c-Zr3N4 / G₀W₀@r²SCAN (with r²SCAN's spin-orbit coupling added) / calculated least direct gap by G0W0 with spin-orbit coupling 1.45 eV / calculated excess of the least direct gap over the band gap by G0W0 with spin-orbit coupling 0.00 eV
monoclinic Ag2GeTe3 [Cc], (111) face / r²SCAN+rVV10 (remark: perhaps lowered by a distortion) / surface energy 0.4 J/m2
trigonal Nb2ZrC3 [P-3m1] / r2SCAN meta-GGA / density 7.33 g/cm³ / energy above competing phases 22 meV/atom / cohesive energy 7.65 eV/atom / states at Fermi level 0.26 per eV per atom
orthorhombic FeSi2 [Cmce] / r2SCAN meta-GGA / volume 12 Å³/atom; vs experimental value: volume = 12.54 Å³/atom (diffraction)
tetragonal Al7ScP8 [P-4m2] / HSE06, on the structure from r²SCANh, of the electrons alone, at long wavelengths / refractive index in HSE06 2.707 / birefringence in HSE06 0.029
tetragonal ZnNiLuGe2 [I-4m2] / DFT (PBEsol) / density 9.25 g/cm³ / states at Fermi level 0.21 per eV per atom
trigonal SnCuBaAgS4 [P31], temperature: 300 / Boltzmann equation in PET-MAD, on a structure that the potential relaxed and DFT didn't / mean lattice thermal conductivity at 300 K by the Boltzmann equation in a learned potential 0.78 W/(m K) / lattice thermal conductivity in its best direction at 300 K by the Boltzmann equation in a learned potential 0.81 W/(m K) / lattice thermal conductivity in its worst direction at 300 K by the Boltzmann equation in a learned potential 0.77 W/(m K) / ratio of the best direction's lattice thermal conductivity to the worst's at 300 K by the Boltzmann equation in a learned potential 1.05 / mean lattice thermal conductivity with one isotope of each element at 300 K by the Boltzmann equation in a learned potential 0.78 W/(m K) / mean width of the phonons, as a share of their frequency, at 300 K by the Boltzmann equation in a learned potential 5.88 %
trigonal Al7Mg4YC8 [P3m1] / HSE06 hybrid DFT / calculated least direct gap 2.12 eV / calculated band gap with spin-orbit coupling 2.06 eV / density 3.27 g/cm³ / energy above competing phases 66 meV/atom
hexagonal GaInAc [P63mc], (20-23) face / r²SCAN+rVV10 / surface energy 1.1 J/m2
tetragonal Bi5Pd3Te [I4mm] / DFT (PBEsol) / net moment 0.0 μB/atom
TiNb3Te3I5 [Cm] / r²SCAN+rVV10 / volume 30 Å³/atom
FeRuSi2 [Fm-3m], spin-orbit: if heavy / r2SCAN meta-GGA / resistivity at 300 K of a square wire 8 nm wide in r2SCAN, with any correction for spin-orbit coupling 34.1 μΩ cm
tetragonal MoZnO4 [I-4] / r2SCAN meta-GGA / energy of formation -1.9 eV/atom; vs experimental value: MoZnO4 (P-1): formation enthalpy = -1139.7 kJ/mol
tetragonal Ag2CaSi2 [I4/mmm] / r2SCAN meta-GGA / density 5.43 g/cm³ / energy above competing phases 10 meV/atom / cohesive energy 3.73 eV/atom / states at Fermi level 0.26 per eV per atom
rhombohedral MoMg3O6 [R3] / r2SCAN meta-GGA / bulk modulus 150 GPa
rhombohedral NbAgN2 [R-3m] / r²SCAN+rVV10 / volume 13 Å³/atom